GeSiO₄ (space group P2₁), uniaxially strained by +0.8% along [001] by mBJ -> me* 0.74 mₑ
Ge₅S₇Se₃ (space group P3m1) by PBE+D3(BJ) -> calculated band gap Eg 0.00 eV
CdHgBr2I2 (space group P-4m2), +1% uniaxial strain along [110], other dimensions held by GLLB-SC -> calculated band gap Eg 2.23 eV
InMnO₃ (space group P6₃/mmc) by GGA-PBE (remark: not the ground state) -> total magnetic moment per atom 0.75 μB per atom
InBNAs (space group R3m) by r²SCAN (remark: doubtful: it includes the strain energy of another functional's geometry) -> E_f -0.20 eV per atom
Na3LiCl4 (space group P-43m) by GGA-PBE -> calculated smallest valence-to-conduction band gap at the same k-point 5.053 eV
TiAu₂ (space group I4/mmm), (001) biaxial strain, ε = +0.8% by r²SCAN -> total magnetic moment per atom 0.17 μB per atom
Ti₂SnMoS₈ (space group C2/m) by GFN1-xTB (tight binding) -> mean atomic volume 18.8 Å3/atom
Hf₃ZrNb₂N₆ (space group P3m1), (0001) biaxial strain, ε = -1.2% by LAK -> DOS near EF (about ±0.4 eV) 0.356 states/eV per atom
ZrSiO₄ (space group Fmmm) by GGA-PBEsol (remark: doubtful) -> hole effective mass (harmonic mean over directions) 1.868 mₑ
Na (space group P63/mmc) by r²SCAN -> mean atomic volume 37.8 Å3/atom [expt.: volume = 37.81 Å³/atom (5 K, diffraction)]
BVO₄ (space group I4̄), at p = 2 GPa by GW (G0W0 from PBEsol) -> calculated smallest valence-to-conduction band gap at the same k-point 5.373 eV